First-principles data

When Li8PbHg4Sn3Te16 (P-4) is calculated with r²SCAN+rVV10, the bulk modulus is 27 GPa. We ran r²SCAN on NiAs-type RhBi and found that its magnetic moment is 0.00 μB/atom. When manganese monouranate (MnUO4) (Imma) is calculated with r²SCAN+U, the density is 7.56 g/cm³ and the energy above competing phases is 17 meV/atom. As measured, it has a density of 7.57 g/cm³ (X-ray density). When tetragonal diarsenic pentoxide is calculated with r²SCAN, the formation energy is -1.21 eV/atom. Measurements on As2O5 (P212121) find a formation enthalpy of -924.9 kJ/mol, or -1.369 eV/atom. We ran r²SCAN on a (221) slab of Mn3Ir5 (Cmmm) (remark: on (221), O next to Mn, H to Ir) and found that its barrier to splitting adsorbed H2O in r2SCAN is 0.58 eV, its barrier to splitting gaseous H2O in r2SCAN is 0.09 eV and its transition-state energy for splitting H2O in r2SCAN is 0.09 eV. When Si41C39 (Cm) is calculated with r²SCAN, the electronic permittivity by r2SCAN is 6.84. When NiGaF7 (Pmma) is calculated with r²SCAN+rVV10, the volume is 11.8 Å³/atom. We ran r²SCAN on Al3V3O8 (R-3m) and found that its shear modulus is 110 GPa and its Young's modulus is 281 GPa. We ran r²SCAN on the (0001) surface of Ni4Al7Se2 (R-3m) (no spin) and found that its surface energy is 0.04 J/m2. We ran r²SCAN on a (0001) slab of Hf7Ti2Ge2N8 (P-6m2) and found that its work function is 5.59 eV. We ran HSE on ordered WTe1.5Se0.5 (P-6m2) and found that its calculated band gap is 0.57 eV. When HfVO3 (R-3) is calculated with r²SCAN+U, the lead of parallel spins over the best other order is -113 meV per magnetic atom. We ran HSE on SrCa3GeSi (Pmn21) and found that its magnetic moment is 0.00 μB/atom. We ran rev-vdW-DF2 on Bi2TeS2 (R-3m) and found that its formation energy is -0.34 eV/atom. We ran r²SCAN on LiGa2PN4 (I-4) and found that its formation energy is -0.75 eV/atom. When W4(N2)(N3H)(N3)22 (P1) is calculated with HSE06+D3, the calculated band gap is 0.75 eV. We ran r²SCAN+rVV10 on the (001) surface of Ta2WAu2 (I4/mmm) and found that its surface energy is 2.20 J/m2. We ran r²SCAN on Ba2BiVO6 (Cmc21) and found that its bulk modulus is 43 GPa. We ran r²SCAN on TaAsO5 (Ama2) and found that its magnetic moment is 0.00 μB/atom. When germanium oxide (GeO2) (Pnma) is calculated with G0W0 from r²SCAN (with r²SCAN's spin-orbit coupling added), the calculated least direct gap by G0W0 with spin-orbit coupling is 5.24 eV and the calculated excess of the least direct gap over the band gap by G0W0 with spin-orbit coupling is 0.00 eV. We ran HSE on Cd2SbBr2 (P21) and found that its calculated least direct gap is 1.99 eV and its calculated band gap with spin-orbit coupling is 1.71 eV. We ran r²SCAN on UCo2Ni3 (R3m) and found that its magnetic moment is 0.34 μB/atom. We ran r²SCAN on Hf15AsO32 (P1) and found that its volume is 11.6 Å³/atom. We ran r²SCAN on Ni3In2Sb (Cmcm) and found that its density is 8.52 g/cm³, its energy above competing phases is 70 meV/atom, its cohesive energy is 3.72 eV/atom and its states at Fermi level is 0.47 per eV per atom. We ran r²SCAN on ReOs2Ir (Cmcm) and found that its magnetic moment is 0.00 μB/atom. When a (101) slab of VRe2 (I4/mmm) is calculated with r²SCAN, the surface energy is 3.71 J/m2. We ran r²SCAN+D4 on the (11-1) surface of C32H34BO4N (P1) and found that its surface energy is 0.12 J/m2. We ran r²SCAN+rVV10 on the (0001) surface of Sc4O4(OH)2S (R-3m) and found that its semilocal ionisation energy is 2.61 eV and its semilocal electron affinity is 0.10 eV. When lithium zinc nitride (LiZnN) (F-43m) is calculated with HSE, the calculated band gap is 1.95 eV. In the lab, LiZnN (F-43m) shows a band gap of 1.91 eV (at an unstated temperature). We ran HSE on tricalcium tellurate (Ca3TeO6) (P-31c) and found that its calculated least direct gap is 5.09 eV and its calculated band gap with spin-orbit coupling is 5.05 eV. When a (0001) slab of Ru3B2 (P-62m) is calculated with r²SCAN, the surface energy is 2.65 J/m2. When CsTlP2S6 (Pmmn) is calculated with r²SCAN, the volume is 28.5 Å³/atom.